{"formula": "Co2PdNi4", "sg": "R-3m", "case": "+2.4% biaxial strain in the (0001) plane", "xc": "GGA-PBE", "average in-plane stress (σ_xx + σ_yy)/2 (tensile > 0) [GPa]": 8.295}
{"formula": "t-hafnium oxide", "case": "-1% (001) biaxial strain", "xc": "GGA-PBEsol", "electron effective mass m* [m_0]": 0.82}
{"formula": "CSi3", "sg": "R3m", "case": "+2.4% biaxial strain in the (0001) plane, other dimensions held", "xc": "optB86b-vdW", "DOS near E_F (about ±0.2 eV) [states/eV per atom]": 0.164, "avg. Fermi velocity v_F [10⁵ m/s]": 5.270}
{"formula": "rhombohedral Zr3Si3N8", "sg": "R3", "case": "-1.5% (0001) biaxial strain", "xc": "TPSS", "calculated bandgap [eV]": 2.7}
{"formula": "anatase titanium dioxide", "case": "-1% (110) biaxial strain", "xc": "LDA (VWN)", "calculated smallest direct gap [eV]": 2.338, "experiment": "unstrained TiO2 (anatase, I41/amd): smallest direct gap 3.5 eV"}
{"formula": "Ag14Fe2O9", "sg": "P-3", "xc": "PBE+U", "formation enthalpy [eV/atom]": -0.4}
{"formula": "cubic silicon nitride", "case": "-0.8% (001) biaxial strain", "xc": "GFN1-xTB (tight binding)", "E_strained − E_unstrained [meV atom⁻¹]": 1.895, "average in-plane stress (σ_xx + σ_yy)/2 (tensile > 0) [GPa]": -4.269}
{"formula": "cubic CaVO3", "case": "at a pressure of 2.5 GPa", "xc": "BLYP", "mean atomic volume [Å3/atom]": 11}
{"formula": "monoclinic CoPt2NiSi4", "sg": "Pm", "case": "at a pressure of 1.5 GPa", "xc": "r²SCAN", "mean atomic volume [Å3/atom]": 13}
{"formula": "hexagonal Ni4AlSi", "sg": "P-6m2", "case": "in the Ni4InSi lattice", "xc": "GGA-PBE", "mean nearest-neighbour (NN) spacing [Å]": 2.430, "avg. NN distance at the Al site (11 neighbors) [Å]": 2.592}
{"formula": "hexagonal Nb2Ni12P7", "sg": "P-6", "xc": "GGA-PBE", "mean atomic volume [Å3/atom]": 12}
{"formula": "tetragonal niobium arsenide (NbAs)", "sg": "I4_1md", "case": "ε_biax = +2.4% in the (001) plane, all other strains zero", "xc": "GGA-PBE", "remark": "without LO-TO splitting", "highest Γ-point phonon frequency [cm-1]": 240, "experiment": "unstrained NbAs (non-centrosymmetric body-centred tetragonal (NbAs type), I41md): highest zone-centre phonon 268.2 cm⁻¹ (single crystal, 300 K, polarized micro-Raman)"}